Simulation summary

In experiments on Ga2S3 (Cc), the highest zone-centre phonon is 411 cm⁻¹ (powder, infrared spectroscopy). At the PBEsol, harmonic, on the crystal relaxed again in that level, monoclinic Ga$_2$S$_3$ (remark: without LO-TO splitting) shows a highest zone-center phonon frequency of 393 cm⁻¹. At the HSE06, corrected for spin-orbit coupling level, MnPb$_2$O$_4$ (P-42$_1$c) shows a theoretical band gap of 2.39 eV. According to optB86b-vdW, Pr2Te4O11 (C2/c) has a formation energy of -1.94 eV per atom. According to rVV10, Cu$_2$CeSi$_2$ (I4/mmm) has an isotropic shear modulus of 70.7 GPa, an isotropic Young's modulus of 175 GPa, an isotropic Poisson's ratio of 0.238, an elastic constant C11 of 201 GPa, an elastic constant C12 of 49.9 GPa and an elastic constant C13 of 79.8 GPa.